Q: What does PBEsol give for TiPO4 in Cmcm (+0.5% biaxial strain in the (010) plane)?
A: The theoretical band gap is 0.00 eV.

Q: What does PBE give for AgAuCl3Cs in Ama2, orthorhombic ((001) plane strained biaxially by +3.6%)?
A: The theoretical band gap is 2.06 eV.

Q: What does LDA give for a 2D slab of GaSbSeTe2?
A: The theoretical band gap is 0.00 eV.

Q: What does PBE give for Ba3O9SnTi2 in Cmmm, orthorhombic?
A: The theoretical band gap is 2.27 eV.

Task: estimate the HSE06@PBE result for ordered Ge1.5Si1.5N4 in Pm, monoclinic (biaxially strained by -1.5% in the (100) plane, cell otherwise fixed).
Answer: theoretical band gap 5.16 eV

Q: What does HSE06@PBE give for CuAu-ordered Ga0.5Al0.5As in P-4m2, tetragonal (biaxially strained by +2% in the (001) plane, cell otherwise fixed)?
A: The theoretical band gap is 1.20 eV.

Q: What does r2SCAN give for scandium monotelluride in P63/mmc, hexagonal (+1.5% uniaxial strain parallel to [11-20])?
A: The theoretical band gap is 0.00 eV.

Task: estimate the PBE0@PBE result for Ga3AlO6 in R3.
Answer: theoretical band gap 5.39 eV
Experiment gives Al0.5Ga1.5O3 (alloy, monoclinic beta, C2/m) a band gap of 5.15 eV (film, XPS energy loss onset).

Q: What does GW (G0W0@PBE) give for AuBr in P42/ncm (-4.5% uniaxial strain along [100])?
A: The theoretical band gap is 2.45 eV.

Task: estimate the GFN1-xTB (tight binding) result for NbS8W3 in Pmm2, orthorhombic (biaxially strained by +1% in the (010) plane, cell otherwise fixed).
Answer: theoretical band gap 0.00 eV

Task: estimate the HSE06 result for ordered Sb2Se0.5Te2.5 in R-3m, rhombohedral ((001) plane strained biaxially by -2.25%).
Answer: theoretical band gap 0.00 eV

Task: estimate the r2SCAN result for NiPdSi4 in R-3m, rhombohedral.
Answer: theoretical band gap 0.00 eV

Q: What does rev-vdW-DF2 give for ordered Cd0.5Hg0.5S in P3m1, trigonal (remark: doubtful: the gap is so narrow that the bands may be crossed or inverted)?
A: The theoretical band gap is 0.09 eV.

Q: What does HSE06@PBE give for yttrium tantalate in P21, monoclinic ((001) plane strained biaxially by +0.8%)?
A: The theoretical band gap is 4.98 eV.
When unstrained YTaO4 (phase not stated) is measured, the optical gap is 5.2 eV (luminescence excitation spectrum).

Task: estimate the rSCAN result for ScGe2InTe5 in P3m1.
Answer: theoretical band gap 0.00 eV

Q: What does SCAN give for AlHf2NaO6 in P4/mmm, tetragonal?
A: The theoretical band gap is 0.31 eV.

Q: What does PBE give for Au2Ni3Sn2 in C2/m (-0.75% uniaxial strain along [001])?
A: The theoretical band gap is 0.00 eV.

Task: estimate the LDA result for ordered Hf0.5Zr0.5Cl4 in P2, monoclinic.
Answer: theoretical band gap 3.40 eV

Q: What does GW (G0W0@PBE) give for wurtzite zinc sulfide (-3% uniaxial strain parallel to [11-20])?
A: The theoretical band gap is 3.33 eV.
Experiment gives unstrained ZnS (2H, P63mc) a band gap of 3.91 eV (2 K, gap at Gamma).

Q: What does PBE give for a 2D slab of zirconium disulfide (in-plane strain: +2%, biaxial)?
A: The theoretical band gap is 1.41 eV.

Q: What does HSE06@PBE give for CsKPdBr4 in Pmmm?
A: The theoretical band gap is 2.68 eV.

Q: What does PW91 give for iron mononitride in I4/mmm, tetragonal?
A: The theoretical band gap is 0.00 eV.

Task: estimate the HSE06 result for Ge2SbScSe5 in P3m1, trigonal.
Answer: theoretical band gap 0.95 eV

Task: estimate the r²SCAN+rVV10 result for STeTi in P-3m1, trigonal.
Answer: theoretical band gap 0.00 eV

Q: What does PBE give for Ge2Si2TaTi in F222, orthorhombic (+3% [010]/[001] shear strain)?
A: The theoretical band gap is 0.00 eV.

Task: estimate the r²SCAN+rVV10 result for epsilon-iron monosilicide.
Answer: theoretical band gap 0.32 eV
When it is measured, the band gap is 0.06 eV (cubic, approximate, below 100 K; gap closes at higher temperature).

Q: What does r2SCAN give for GeNiPdSi in P21/m, monoclinic?
A: The theoretical band gap is 0.00 eV.

Q: What does B3LYP give for GeHfO3 in Pm-3m (on the lattice of GeTiO3)?
A: The theoretical band gap is 3.40 eV.

Q: What does PBE give for YSc3Ga2N6 in Pmm2 (on the lattice of YSc3In2N6)?
A: The theoretical band gap is 1.08 eV.

Task: estimate the PBE result for Al10NiW in P312, trigonal.
Answer: theoretical band gap 0.00 eV

Q: What does HSE06+D3(BJ) give for NbO4V in P21, monoclinic?
A: The theoretical band gap is 1.65 eV.

Q: What does PBEsol give for AuIn5Ni2Pd2 in Pm, monoclinic ((001) plane strained biaxially by -1%)?
A: The theoretical band gap is 0.00 eV.